Calculations on Mg₂STe (R3m, no. 160) with PBEsol (remark: without LO-TO splitting) yield a highest zone-center phonon frequency of 344 cm-1. With HSE06, we obtain for Ca₄CoCuAg₂N₂ (I4/mmm, no. 139) a lowest optical phonon at the zone centre (negative if imaginary) of 45.47 cm⁻¹. Experimentally, AgF (Fm-3m) has a volume of 14.89 Å³/atom (diffraction). With HISS, we obtain for silver fluoride (P6₃/mmc, no. 194) (remark: doubtful: it relaxed to a cell whose proportions differ from the given one's by over 8%) a volume of 15.0 Å³/atom. With PET-MAD-S 1.6 (machine-learned potential), we obtain for Ir₄PdAuZn₆ (I4/mmm, no. 139) a volume of 13.9 Å³/atom. With GAM, we obtain for AgIn₂NiBiSb (C2, no. 5) (at 8 GPa) a volume of 20.6 Å³/atom. With PBEsol, we obtain for GaAlN₂ (R3m, no. 160) (-0.5% uniaxial strain along [11-20]) an energy relative to the unstrained cell of 0.268 meV/atom and a uniaxial stress, positive in tension of -1.494 GPa. Calculations on RhCuAl2 (P4/mmm) with HSE06 (remark: doubtful: it includes the strain energy of another functional's geometry) yield a formation energy of -0.79 eV/atom. Calculations on AuCu₄Sn (F4̄3m, no. 216) with HSE06 (remark: doubtful: it includes the strain energy of another functional's geometry) yield a formation energy of -0.02 eV/atom. With PBEsol, we obtain for Cs₄TlI₄Cl (I4, no. 79) a calculated band gap of 3.71 eV. With LDA, we obtain for Sr₃Sc₂O₅S (P4/mmm, no. 123) (+2.25% biaxial strain in the (001) plane) a calculated smallest direct gap of 3.134 eV. Calculations on Sr₃PbO₄ (Amm2, no. 38) (+1.5% biaxial strain in the (100) plane) with r2SCAN yield a longest distance from Pb to its first shell of neighbours of 3.009 Å and a strain normal to the (100) plane of -0.844 %. With r2SCAN, we obtain for ZrTi₂O₆ (Cm, no. 8) a formation energy of -3.43 eV/atom. Calculations on MnVF₆ (R3̄, no. 148) with r2SCAN yield a largest spin moment on one atom of 4.163 μB. With r²SCAN+D3(BJ), we obtain for orthorhombic copper germanate (-1.5% uniaxial strain along [010], other dimensions held) (remark: not the ground state) a largest spin moment on one atom of 0.712 μB, an energy relative to the unstrained cell of 2.887 meV/atom and a uniaxial stress, positive in tension of -5.295 GPa. Calculations on Ni₆Ga₄AlIn (I4/mmm, no. 139) with HSE06 yield a lowest optical phonon at the zone centre (negative if imaginary) of 71.86 cm⁻¹. With HSE06, we obtain for ZnAgCu (I4mm, no. 107) a formation energy of -0.03 eV/atom. Calculations on RbKLi₂Se₂ (P4mm, no. 99) with MACE-MPA-0 (machine-learned potential) yield a lowest optical phonon at the zone centre (negative if imaginary) of 76.41 cm⁻¹. Calculations on CaYC4 (Cmmm) (+2% uniaxial strain along [001]) with r2SCAN yield a lattice constant a of 5.263 Å, a lattice constant b of 6.254 Å, a lattice constant c of 5.386 Å, a density of 3.316 g/cm³, a mean distance to the nearest neighbour of 1.679 Å and a shortest distance from Y to its first shell of neighbours of 2.487 Å. Calculations on Ti₄Nb₃ (R3̄m, no. 166) with PBEsol yield a density of states within about 0.2 eV of the Fermi level of 1.510 states/eV per atom, a shear modulus (Hill average) of 25.38 GPa, a Young's modulus (Hill average) of 71.67 GPa, an elastic constant C11 of 184.4 GPa, an elastic constant C12 of 99.72 GPa and an elastic constant C13 of 118.1 GPa. Calculations on ZrRuS (F4̄3m, no. 216) with SCAN+rVV10 yield a volume of 17.3 Å³/atom. Calculations on YCuOS (R3̄m, no. 166) with r²SCAN50 yield a calculated band gap of 5.55 eV. With SevenNet-l3i5 (machine-learned potential), we obtain for LaYAl₂ (Amm2, no. 38) (remark: without LO-TO splitting) a highest zone-center phonon frequency of 271 cm-1. With LDA, we obtain for CdMg2S2Se (Cmc21) a calculated band gap of 2.10 eV. With HSE06, we obtain for Rb₂Mg₂SbBi (P4mm, no. 99) a volume of 35.1 Å³/atom.